ZnAg2SiS4 (Pc, #7), -3% uniaxial deformation along [001]; MACE-MPA-0 (machine-learned potential) (remark: without LO-TO splitting); ω_max(Γ) 491 cm⁻¹
PdPtNi2GeSi (P4mm), -2.4% uniaxial strain along [110], other dimensions held; MACE-MPA-0 (machine-learned potential) (remark: without LO-TO splitting); ω_max(Γ) 404 cm⁻¹
Ba2RuInO6 (Fm-3m), +0.5% biaxial strain in the (111) plane; r2SCAN meta-GGA (remark: not the ground state; without LO-TO splitting); ω_max(Γ) 754 cm⁻¹
Ga2RaH6 (R3m, #160); HSE06+D3(BJ) (remark: without LO-TO splitting); ω_max(Γ) 1828 cm⁻¹
Ba2RuN2 (I4/mmm); r2SCAN meta-GGA (remark: without LO-TO splitting); ω_max(Γ) 840 cm⁻¹
CdAgSr2 (Amm2, #38); HSE06 hybrid DFT (remark: without LO-TO splitting); ω_max(Γ) 114 cm⁻¹
VNb2C3 (P-3m1, #164); DFT (PBEsol) (remark: without LO-TO splitting); ω_max(Γ) 651 cm⁻¹
NiPd4 (I4/mmm, #139); DFT (PBEsol) (remark: without LO-TO splitting); ω_max(Γ) 247 cm⁻¹
ordered In0.25Ga0.75P (P3m1, #156), (10-10) in-plane biaxial strain of -2.4%; r2SCAN meta-GGA (remark: without LO-TO splitting); ω_max(Γ) 404 cm⁻¹
Ti5NbC3N3 (P3m1); DFT (PBEsol) (remark: without LO-TO splitting); ω_max(Γ) 695 cm⁻¹
A15 SnV3; DFT-LDA (remark: without LO-TO splitting); ω_max(Γ) 269 cm⁻¹
SnPd5 (C2/m, #12); r2SCAN meta-GGA (remark: without LO-TO splitting); ω_max(Γ) 212 cm⁻¹
β-cristobalite-type GeO2 (I-42d, #122), (001) in-plane biaxial strain of +3%; DFT (PBEsol) (remark: without LO-TO splitting); ω_max(Γ) 911 cm⁻¹; vs measured: unstrained GeO2 (rutile, P42/mnm): highest zone-centre phonon 870 cm⁻¹ (B2g Raman)
ZrMgNa2Se4 (P2/m, #10), (010) in-plane biaxial strain of +1%; r2SCAN meta-GGA (remark: without LO-TO splitting); ω_max(Γ) 272 cm⁻¹
WNiO4 (P2/c, #13), (100) in-plane biaxial strain of +1.5%; SevenNet-l3i5 (machine-learned potential) (remark: not the ground state; without LO-TO splitting); ω_max(Γ) 843 cm⁻¹; vs measured: unstrained WNiO4 (wolframite, monoclinic P2/c): highest zone-centre phonon 890 cm⁻¹ (powder, Raman spectroscopy)
Mo2Si (I4/mcm), on the lattice of Ta2Si; HSE06 hybrid DFT (remark: without LO-TO splitting); ω_max(Γ) 399 cm⁻¹